formula	symmetry	case	theory	remark	result	measured
Si5Ge4Sn	Cm	C substituting for Sn, 1 in 5	r2SCAN	-	lattice parameter a 13.07 Å; b-axis length 3.942 Å; lattice parameter c 9.659 Å; average bond length at the dopant site (4 nearest neighbors) 2.092 Å; relative change in mean atomic volume -3.134 %	-
BeLiSb	Cmc2₁	magnesium-on-lithium substitution, 1 out of 8	HSE06	-	ΔE_sub 1.9 eV	-
CdCa₂PAs	Cmc2₁	-	HSE06	-	directional harmonic mean hole mass ⟨1/m_h*⟩⁻¹ 0.375 mₑ	-
Pb₂SBr₂	Cmcm	freestanding sheet, 2 layers thick	rev-vdW-DF2	-	E_vac − E_VBM 5.5 eV	-
Ni₂GeO₄	I4₁/amd	indium-on-germanium substitution, 1 out of 4	SOGGA	-	net spin magnetization integrated over the cell 15 Bohr magnetons; largest atomic spin magnetic moment 1.508 Bohr magnetons	-
Sn₄ZnRu	I4/mcm	neutral zinc antisite on the tin site, supercell size: 24 atoms	r2SCAN+D3(BJ)	doubtful	density of states within about 0.4 eV of the Fermi energy 0.203 states/eV per atom	-
MoY₃C₃	Cmcm	-	r2SCAN+SOC	-	density of states within about 0.4 eV of the Fermi energy 0.410 states/eV per atom	-
AuMn₄C₂As(112̄0) surface	P6̄m2	thickness t = 5.9 Å	r2SCAN	-	net magnetic moment μ 1.5 μ_B/atom	-
PdZn3	C2/m	neutral N interstitial, 32-atom cell, Pd-rich	PET-MAD-S 1.6 (machine-learned potential)	-	formation enthalpy 1.6 eV	-
ordered Cd₀.₇₅Zn₀.₂₅O	Pmn2₁	gallium-on-cadmium substitution (site 1 of 2), 1 out of 12	HSE06	-	calculated largest E_g near the Fermi energy 1.158 eV; calculated occupied-unoccupied gap 0.000 eV	undoped Cd0.75Zn0.25O (alloy, Fm-3m): optical gap = 2.8 eV
BaSrCd2Hg2	Imm2	-	AM05	-	calculated band-gap energy 0.0 eV	-
Sc5RhAu4	P4/mmm	(110) surface, 9.4 Å film	HSE06	-	calculated band-gap energy 0.0 eV	-
SnMgBaAs₂	Cc	calcium-on-barium substitution, 1 out of 6	MS0	-	density of states within about 0.4 eV of the Fermi energy 0.139 states/eV per atom	-
Ba2AuSn3	Fmmm	-	r2SCAN	-	lattice parameter a 9.618 Å; b-axis length 10.17 Å; lattice parameter c 16.61 Å	-
Mo₃TaS₇Se	P3m1	neutral selenium vacancy, supercell size: 48 atoms	rVV10	-	density of states within about 0.4 eV of the Fermi energy 0.248 states/eV per atom	-
HfTiNbSi6	Cm	neutral Si vacancy (next to 4 Hf, 1 Nb and 4 Si), 36-atom cell	optB88-vdW	-	density of states within about 0.4 eV of the Fermi energy 0.661 states/eV per atom	-
ZrV₂MgO₆	R3	neutral interstitial fluorine atom, 40-atom supercell, referenced to the pure elements	r2SCAN+rVV10	doubtful: the run may have ended in a false, metastable or unconverged electronic or spin state	formation enthalpy -2.4 eV	-
PdNi₂Fe₂Mn₂	Imm2	-	MACE-MPA-0 (machine-learned potential)	-	isotropic shear modulus μ (Hill approximation) 73.54 GPa; Hill-averaged Young's modulus 184.6 GPa; highest phonon frequency at q = 0 for the cell used in the calculation 220.8 cm⁻¹; ΔH_mix relative to Mn₂Fe₂Pd₃ (Imm2) and Mn₂Fe₂Ni₃ (Imm2) 13.84 meV per atom; ν_H 0.255; longitudinal sound velocity v_l (polycrystalline) 5.032 km s⁻¹	-
NiPd₂	I4/mmm	-	HSE06	doubtful: it includes the strain energy of another functional's geometry	E_f -0.2 eV per atom	-
O3-type TiNaS₂(112̄0) surface	-	thickness t = 10.4 Å	BEEF-vdW	-	work function Φ 3.9 eV	-
Mg3Zn5S5Te3	P3m1	Sb substituting for S (site 5 of 5), 1 in 15	PBEsol	-	calculated largest E_g near the Fermi energy 0.552 eV; calculated occupied-unoccupied gap 0.000 eV	-
Bi₂SnIn₂	C2/m	-	PBEsol	doubtful	density of states within about 0.4 eV of the Fermi energy 0.403 states/eV per atom	-
V₂Te₃	R3̄	-	AM05	not the ground state	net magnetic moment μ 0.7 μ_B/atom	-
Mg2Cd2STe3	P1	Bi substituting for Te (next to 3 Cd and 1 Mg), 1 in 12	PBEsol	-	ΔE_sub 2.1 eV	-